Calculated properties

Crystal; Symmetry; Case; Method; Remark; Result; experiment
SnSi2O6; C2, #5; -; DFT-PBEsol; -; mean electron effective mass 0.56 electron masses; -
cubic CdTe; -; -; hybrid DFT (HSE06); -; computed smallest direct gap 1.460 eV; band gap 1.5 eV (zinc blende)
Co3NiAl4; R3; -; DFT-PBE; -; "lattice constant a 6.514 Å; lattice constant c 7.955 Å; density 5.852 g/cm³; mean distance to the nearest neighbour 2.394 Å; shortest distance from Co to its first shell of neighbours 2.385 Å; longest distance from Co to its first shell of neighbours 2.895 Å"; -
ZrSiC2; P3m1, #156; -; PBE0@PBE; -; computed smallest direct gap 2.202 eV; -
Pt2Si3; P63/mmc, #194; -; PET-OMAD-S (machine-learned potential); -; formation energy -0.58 eV per atom; -
cubic PbTiO3; Pm-3m; started as Pmmm; DFT-PBEsol; -; volume 12.1 Å³ per atom; PbTiO3 (P4mm): volume 12.62 Å³/atom (298 K, diffraction)
GeBiIn3Te7; P3m1, #156; -; rVV10; -; density of states within about 0.4 eV of the Fermi level 0.324 states/eV per atom; -
InGaTe2; -; isolated sheet; WC; -; computed smallest direct gap 1.303 eV; -
WMoSi4; Cmmm, #65; -; RPBE; doubtful; density of states within about 0.2 eV of the Fermi level 0.087 states/eV per atom; -
TiTaSnS6; P3m1, #156; at 4 GPa; DFT (LDA); -; computed band gap 0.00 eV; -
Pt4SiGe3; Pm, #6; -; PET-OMat-S (machine-learned potential); -; lowest optical phonon at the zone centre (negative if imaginary) 34.81 cm⁻¹; -
LaY4N5; R-3m, #166; +1% (0001) biaxial strain; DFT (r2SCAN); -; volume 15.6 Å³ per atom; -
Be3VO4; Pm-3m; -; CHGNet 0.3.0 (machine-learned potential); -; highest zone-centre vibration of the computed cell 822.0 cm⁻¹; -
KNaTaNbO6; Pmmm, #47; -; rSCAN; -; computed smallest direct gap 2.222 eV; -
Pb2TiTaO6; P4/mmm; +0.8% uniaxial strain along [110]; DFT (LDA); -; "density of states within about 0.2 eV of the Fermi level 0.270 states/eV per atom; energy relative to the unstrained cell 0.347 meV/atom; uniaxial stress, positive in tension 1.262 GPa"; -
RuCuAl; I4mm, #107; -; PET-OMAD-S (machine-learned potential); -; bulk modulus 183 GPa; -